Simulation summary

Within LDA, a neutral potassium vacancy in tetragonal K2TeBr4I2 (#87) (36-atom cell, from the pure elements) (remark: doubtful: it includes the strain energy of another functional's geometry) is found to have a defect formation energy of 4.74 eV.
Within r2SCAN+SOC, the (311) facet of L12 PdCu3 (#221) (6.6 Å film) (remark: doubtful) is found to have a density of states within about 0.2 eV of the Fermi level of 0.344 states/eV per atom.
trigonal Y2HfN3 (#164) was studied in r2SCAN, where its lattice constant a equals 3.345 Å, its lattice constant c equals 8.307 Å, its density equals 8.215 g/cm³, its mean distance to the nearest neighbour equals 2.337 Å and its shortest distance between two atoms equals 2.285 Å.
Ba2LaRhO6 (Fm-3m) was studied in HSE06, where its largest spin moment on one atom equals 1.298 μB.
Within r2SCAN, the (001) surface of NaP (P212121) (10.0 Å film) is found to have an electron affinity of 1.19 eV.
Within PBEsol, the (110) facet of orthorhombic VCr3 (#63) (9.3 Å film) is found to have a density of states within about 0.2 eV of the Fermi level of 0.816 states/eV per atom.
Within HISS, the (010) facet of orthorhombic YGe2NbO6 (#38) (9.3 Å film) is found to have an ionization potential of 7.30 eV.
Within MACE-MPA-0 (machine-learned potential), neutral interstitial carbon in trigonal Zr6CN2 (#162) (27-atom cell, from the pure elements) is found to have a defect formation energy of -1.44 eV.
Within AM05, orthorhombic AgCuF3 (#62) is found to have a largest spin moment on one atom of 0.033 μB.
tetragonal HfPt7 (#139) was studied in HSE06, where its computed band gap equals 0.00 eV.
Within r2SCAN+SOC, In substituting for Sn in TiPt6Sn (P4/mmm) (1 in 4) (remark: doubtful: it includes the strain energy of another functional's geometry) is found to have a substitution energy of -0.59 eV.
Within PBEsol, substitutional calcium on the lithium site in cubic LiWF6 (#225) (1 in 4) (remark: doubtful: the average over energy may be far from the value at the Fermi level itself, and can even change the other way) is found to have a density of states within about 0.4 eV of the Fermi level of 0.999 states/eV per atom.
Within PBEsol, a neutral tellurium vacancy in rhombohedral SrLaTeSe (#160) (28-atom cell) is found to have a density of states within about 0.4 eV of the Fermi level of 0.549 states/eV per atom.
Substitutional thallium on the mercury site in wurtz-stannite Cu2HgSiS4 (1 in 4) was studied in r2SCAN, where its net spin moment of the cell equals 0.946 μB and its largest spin moment on one atom equals 0.150 μB.
hexagonal TaPd3 (#194) was studied in PBEsol, where its energy of formation equals -0.49 eV per atom. Experiment gives TaPd3 (I4/mmm) a formation enthalpy of -0.3742 eV/atom (direct synthesis calorimetry at 1473 K).
tetragonal LaAgMoWO8 (#82) was studied in r2SCAN, where its energy of mixing from LaAgMo2O8 and LaAgW2O8 in the I-4 structure equals -1.358 meV/atom.
Within r2SCAN, the (110) facet of tetragonal FeZn (#123) (8.9 Å film) is found to have a surface energy of 1.84 J/m².
The (001) surface of SrSnS2 (P21/m) (11.8 Å film) was studied in PBEsol, where its ionization potential equals 2.88 eV.
Within BEEF-vdW, tetragonal Fe4Pt (#87) is found to have a density of states within about 0.4 eV of the Fermi level of 0.721 states/eV per atom, a spin polarisation near the Fermi level of -48.85 % and a largest spin moment on one atom of 2.696 μB.
A neutral Zn vacancy in IrRh6Zn (P4/mmm) (32-atom cell) was studied in r2SCAN, where its mean outward shift of the defect site's first shell of neighbours equals -0.029 Å and its largest shift of a host atom equals 0.029 Å.
Within r2SCAN, tetragonal BaSrLa8Mg2 (#139) is found to have a density of states within about 0.4 eV of the Fermi level of 1.320 states/eV per atom and an energy of mixing from SrLa4Mg and BaLa4Mg in the P4/mmm structure of 1.483 meV/atom.
hexagonal yttrium selenide fluoride (YSeF) (#194) was studied in PET-MAD-S 1.6+D3(BJ) (machine-learned potential), where its volume equals 21.2 Å³ per atom. Measurements on YSeF (Pnma) find a volume of 21.28 Å³/atom (diffraction).
Substitutional selenium on the silicon site in monoclinic Si2CN4 (#7) (1 in 8) was studied in B1WC, where its computed widest gap near the Fermi level equals 3.929 eV and its computed gap between filled and empty levels equals 3.929 eV.
Within HSE12, the (11-20) facet of rhombohedral VTa2NbC4 (#166) (6.2 Å film) is found to have a density of states within about 0.2 eV of the Fermi level of 0.287 states/eV per atom.